Computed values

At the HISS+SOC level, LiTlSSe (space group I212121) shows a computed smallest direct gap of 2.089 eV. According to PET-OMat-S (machine-learned potential), SrTaP2O8 (space group C2/m) (on the lattice of SrVP2O8) has a lowest optical phonon at the zone centre (negative if imaginary) of -39.19 cm⁻¹. According to PET-MAD-S 1.6 (machine-learned potential), MgCdTe2 (space group P-4m2) (at 1 GPa) has a volume of 33.5 Å³/atom. At the SevenNet-l3i5 (machine-learned potential) level, Cd3Mg2SSe4 (space group R3m) (remark: without LO-TO splitting) shows a top optical phonon of 290 cm-1. At the Stillinger-Weber (force field) level, ordered Cd0.2Zn0.8Te (space group R3m) shows an elastic constant C44 of 17.42 GPa, a Poisson's ratio (Hill average) of 0.321, a longitudinal speed of sound in a polycrystal of 3.683 km/s, a transverse speed of sound in a polycrystal of 1.891 km/s and an elastic Debye temperature of 204.2 K. According to DFT-HSE06, Rb2BiSbO4 (space group C2) (+1.5% uniaxial strain along [100]) has a computed band gap of 3.00 eV. At the DFT-PBEsol level, Cs3RhF6 (space group R-3) shows a lattice constant a of 6.791 Å, a lattice constant c of 15.61 Å, a density of 4.920 g/cm³, a mean distance to the nearest neighbour of 2.272 Å and a mean distance from Cs to its 6 nearest neighbours of 2.972 Å. At the MACE-MPA-0 (machine-learned potential) level, ordered Sn0.1Ge0.9 (space group R3m) shows an elastic constant C44 of 31.00 GPa, a Poisson's ratio (Hill average) of 0.281, a Vickers hardness (empirical estimate) of 5.315 GPa, a longitudinal speed of sound in a polycrystal of 4.695 km/s, a transverse speed of sound in a polycrystal of 2.592 km/s and an elastic Debye temperature of 296.1 K. At the DFT-r2SCAN level, Pt3Al (space group Pm-3m) (-1.6% biaxial strain in the (110) plane) shows a density of states within about 0.2 eV of the Fermi level of 0.628 states/eV per atom, a mean Fermi velocity of 4.077 10⁵ m/s, an energy relative to the unstrained cell of 10.04 meV/atom and a mean in-plane stress, positive in tension of -6.839 GPa. According to DFT-PBEsol, Li4Ge4As3P (space group R3m) has a volume of 19.2 Å³/atom. According to DFT-PBEsol, Ca2CdO3 (space group Immm) has an energy of formation of -2.42 eV/atom. According to DFT (LDA), LiYPdSn (space group F-43m) has a lowest optical phonon at the zone centre (negative if imaginary) of 135.6 cm⁻¹. At the r²SCAN+rVV10 level, SnGe4O9 (space group C2) (remark: doubtful) shows a hole mass (harmonic mean over directions) of 2.850 m_e. According to CAM-B3LYP, In3Ga5P2As6 (space group R3m) has a volume of 24.2 Å³/atom. According to PET-OMat-S (machine-learned potential), ScCu4In (space group F-43m) (+2.4% uniaxial strain along [001]) has an energy relative to the unstrained cell of 2.841 meV/atom and a uniaxial stress, positive in tension of 2.502 GPa. According to DFT (LDA), Hf2SnS2Se4 (space group P3m1) has a computed band gap of 0.21 eV. According to DFT-PBEsol, ZrTi3C4 (space group I4/mmm) has a resistivity from phonons at 300 K (in the basal plane) of 17.92 μΩ cm, a resistivity from phonons at 300 K (along c) of 15.65 μΩ cm, an electron-phonon coupling constant λ of 0.208 and an electrons' mean free path at 300 K of 17.59 nm. When unstrained GaTe (C2/m) is measured, the volume is 29.94 Å³/atom (diffraction). At the DFT (LDA) level, rock-salt GaTe (space group Fm-3m) (-2% uniaxial strain along [111]) shows a volume of 24.1 Å³/atom. At the PBEsol+DMFT level, MnFe2Co3 (space group P4/mmm) (+2.4% biaxial strain in the (110) plane, other dimensions held) shows a largest lasting moment of a d shell in the paramagnet of 3.541 μB and a largest instantaneous moment of a d shell of 3.703 μB. At the OFR2 level, Ba2AgCuAl6 (space group R-3m) shows a density of states within about 0.2 eV of the Fermi level of 0.341 states/eV per atom. According to PET-OMat-S (machine-learned potential), NbRh2Zn (space group I4/mmm) has an energy of formation of -0.51 eV/atom. At the evGW0@PBEsol level, Ca2PbBr6 (space group C2/m) (+1.2% biaxial strain in the (001) plane) shows a computed band gap of 5.03 eV. At the DFT-PBEsol level, TaNbCuAl3 (space group R3m) (-1% uniaxial strain along [1-100]) shows a volume of 14.7 Å³/atom. According to PET-OMat-S (machine-learned potential), SnPb3STe3 (space group Pmm2) has an energy of formation of -0.40 eV/atom.